Q: What does PET-OMAD-S (machine-learned potential) give for chalcopyrite cadmium tin diphosphide (with the lattice vectors of CdSnAs2)?
A: The C44 is 36.80 GPa, the ν (Hill average) is 0.195, the longitudinal acoustic velocity (polycrystalline average) is 4.188 km s⁻¹, the aggregate shear-wave velocity VS is 2.579 km s⁻¹ and the Debye temperature derived from elastic moduli is 279.0 K.
Measurements on unstrained CdSnP2 (chalcopyrite, I-42d) find a Debye temperature of 264 K.

Q: What does revTPSS give for Si4GeSn3 (Cmm2)?
A: The formation enthalpy is 0.14 eV atom⁻¹.

Task: estimate the HSE06@PBE result for a two-dimensional crystal of Bi2Se2Te (under an in-plane biaxial strain of +1.5%).
Answer: computed smallest direct gap 1.730 eV

Q: What does PBE give for cubic cadmium zirconate (CdZrO3) (Pm-3m, #221) (remark: doubtful)?
A: The D(E) averaged from about 0.2 eV below to about 0.2 eV above EF is 0.073 states/eV per atom.

Q: What does PET-OMat-S+D3(BJ) (machine-learned potential) give for trigonal Ga3InSSe3 (P3m1, #156) (under 1 GPa pressure)?
A: The cell volume per atom is 24.0 Å3/atom.

Q: What does PBEsol give for monoclinic Ge7Ni6Pd2Si (Pm, #6)?
A: The formation enthalpy is -0.42 eV atom⁻¹.

Q: What does PET-OMat-S (machine-learned potential) give for orthorhombic Al12CuRu (Amm2, #38) (under 10 GPa pressure) (remark: without LO-TO splitting)?
A: The highest Γ-point phonon frequency is 474 cm-1.

Q: What does rev-vdW-DF2 give for triclinic SSe5 (P1, #1) (-2% uniaxial deformation along [001])?
A: The conduction-band effective mass is 0.15 mₑ.

Task: estimate the GLLB-SC result for MgZn3S2Se2 (P3m1).
Answer: hole eff. mass (directional harmonic avg.) 0.400 mₑ

Task: estimate the LDA result for L12 Pt3In (Pm-3m) (-1.6% biaxial strain in the (111) plane).
Answer: cell volume per atom 15.4 Å3/atom
Experimentally, unstrained Pt3In (Pm-3m) has a volume of 15.86 Å³/atom (diffraction).

Task: estimate the PBE+D2 result for rhombohedral AlN5Sc4 (R-3m, #166) (remark: doubtful: it includes the strain energy of another functional's geometry).
Answer: formation enthalpy -1.85 eV atom⁻¹

Q: What does PET-OMat-S+D3(BJ) (machine-learned potential) give for B3 zinc monoxide?
A: The bulk modulus is 135 GPa.
In experiments on ZnO (hexagonal, P63mc), the bulk modulus is 143 GPa (polycrystal, 293 K).

Q: What does revTPSS give for trigonal MoN2Zr (P-3m1, #164) (remark: doubtful: it includes the strain energy of another functional's geometry)?
A: The formation enthalpy is -0.90 eV atom⁻¹.

Task: estimate the PET-OMat-S (machine-learned potential) result for ScVAlAs (Pm) (remark: without LO-TO splitting).
Answer: highest Γ-point phonon frequency 387 cm-1

Task: estimate the PBE+D3(BJ) result for ZnSnO2 (Imma).
Answer: cell volume per atom 16.8 Å3/atom

Q: What does rigid-ion Morse (force field) give for tetragonal Ba2O6TiZr (P4mm, #99) (biaxially strained by -1% in the (110) plane) (remark: doubtful)?
A: The elastic strain energy is 2.653 meV atom⁻¹ and the average in-plane stress (σxx + σyy)/2 (tensile > 0) is -3.155 GPa.

Task: estimate the PET-OMat-S (machine-learned potential) result for rock-salt columbium carbide.
Answer: bulk modulus 284 GPa
When it is measured, the bulk modulus is 307 GPa (initial value from lattice parameter compression, shock-based marker pressure scale, high-pressure X-ray diffraction).

Task: estimate the r2SCAN result for trigonal BiGeMgN (P3m1, #156) (remark: without LO-TO splitting).
Answer: highest Γ-point phonon frequency 648 cm-1

Task: estimate the PBEsol result for corundum (aluminum(III) oxide) (under 3 GPa pressure).
Answer: lattice parameter a 4.756 Å, c 12.96 Å, density ρ 4.002 g/cm^3, ⟨dNN⟩ 1.854 Å, minimum first-shell coordination distance d_min of O 1.854 Å and maximum first-shell O–neighbour separation r_max 1.966 Å
Measurements on Al2O3 (hexagonal, R-3c) at ambient pressure find a density of 4 g/cm³. Measurements on Al2O3 (α, R-3c) at ambient pressure find a = 4.758, c = 12.991 Å.

Task: estimate the rev-vdW-DF2 result for hexagonal C2PbSi (P-6m2, #187).
Answer: cell volume per atom 18.3 Å3/atom

Q: What does PBE0@PBE give for monoclinic GeO8Si3 (P2/m, #10)?
A: The computed smallest direct gap is 6.666 eV.

Q: What does MACE-MPA-0 (machine-learned potential) give for cubic Ba2NbO6Ti (Fm-3m, #225)?
A: The formation enthalpy is -3.09 eV atom⁻¹.

Task: estimate the optB88-vdW result for monoclinic lithium metatitanate (Li2TiO3) (C2/c, #15) (biaxially strained by -1.6% in the (001) plane) (remark: doubtful).
Answer: hole eff. mass (directional harmonic avg.) 1.285 mₑ

Q: What does PBE give for orthorhombic B3CCrLu (Pbam, #55)?
A: The cell volume per atom is 9.0 Å3/atom.

Q: What does PBEsol give for InGa2Sb3 (I-4m2)?
A: The lowest optical phonon frequency at Γ (imaginary shown as negative) is 41.47 cm-1.

Task: estimate the WC result for hexagonal Ba2H3NO6 (P-62m, #189) (biaxially strained by +2.4% in the (0001) plane).
Answer: elastic strain energy 4.723 meV atom⁻¹ and average in-plane stress (σxx + σyy)/2 (tensile > 0) 2.402 GPa

Q: What does PBE give for cubic double perovskite O6Pb2SbSc (remark: without LO-TO splitting)?
A: The highest Γ-point phonon frequency is 762 cm-1.

Q: What does PBEsol give for zinc-blende SnC (F-43m)?
A: The cell volume per atom is 15.9 Å3/atom.

Q: What does PBE give for A-type yttrium sesquioxide (P-3m1, #164)?
A: The cell volume per atom is 13.7 Å3/atom.
When Y2O3 (Ia-3) is measured, the volume is 14.81 Å³/atom (diffraction).

Task: estimate the PBEsol result for Cd5HgSe6 (Cm) (+2.4% uniaxial strain along [100], other dimensions held).
Answer: elastic strain energy 3.292 meV atom⁻¹ and stress along the uniaxial loading direction (positive for tension) 1.743 GPa

Q: What does PBE+D4 give for trigonal HgS2Se2Zn3 (P3m1, #156)?
A: The Debye temperature derived from elastic moduli is 241.3 K.

Task: estimate the PBEsol result for trigonal Cd2MgS4Zn (P3m1, #156).
Answer: cell volume per atom 22.8 Å3/atom